Computed values

We ran PET-OMat-S (machine-learned potential) on Pd3AgCu2 (P-3m1) (+3.6% shear strain between [11-20] and [0001]) (remark: without LO-TO splitting) and found that its highest zone-center phonon frequency is 235 cm-1.

We ran MACE-MPA-0 (machine-learned potential) on tetragonal intermetallic CaPtAu$_2$ (P4/mmm) (remark: without LO-TO splitting) and found that its highest zone-center phonon frequency is 220 cm-1.

When orthorhombic Ga$_4$PAsSb$_2$ (Pmm2) (+0.75% uniaxial strain along [010]) is calculated with r²SCAN (remark: without LO-TO splitting), the highest zone-center phonon frequency is 326 cm-1.

We ran GGA-PBEsol on rhombohedral ZnSiAs$_2$ (R3m) (+1% biaxial strain in the (11-20) plane) (remark: without LO-TO splitting) and found that its highest zone-center phonon frequency is 419 cm-1.

When tetragonal intermetallic Ir$_2$InAl (P4/mmm) is calculated with r²SCAN (remark: without LO-TO splitting), the highest zone-center phonon frequency is 360 cm-1.

We ran GGA-PBEsol on hexagonal hafnium vanadium nitride (Hf$_3$VN$_4$) (P-6m2) (remark: without LO-TO splitting) and found that its highest zone-center phonon frequency is 657 cm-1.

As measured, HfO2 (P21/c) has a highest zone-centre phonon of 773 cm⁻¹ (Raman scattering). When HfO2 (Pmn21) is calculated with GGA-PBEsol (remark: without LO-TO splitting), the highest zone-center phonon frequency is 693 cm-1.

When orthorhombic intermetallic Fe$_2$Pd (Cmmm) is calculated with r²SCAN (remark: doubtful: it relaxed to a cell whose proportions differ from the given one's by over 8%; without LO-TO splitting), the highest zone-center phonon frequency is 264 cm-1.

We ran GGA-PBEsol on orthorhombic lanthanum yttrium selenide (LaYSe$_3$) (Pnma) (remark: without LO-TO splitting) and found that its highest zone-center phonon frequency is 210 cm-1.

We ran GGA-PBEsol on tetragonal strontium molybdenum selenide (SrMoSe$_4$) (I4$_1$/a) (remark: without LO-TO splitting) and found that its highest zone-center phonon frequency is 349 cm-1.

We ran r²SCAN on monoclinic KZrAsO$_5$ (C2/c) (remark: without LO-TO splitting) and found that its highest zone-center phonon frequency is 906 cm-1.

We ran r²SCAN on monoclinic intermetallic ZrScRh$_{10}$ (C2/m) (remark: without LO-TO splitting) and found that its highest zone-center phonon frequency is 248 cm-1.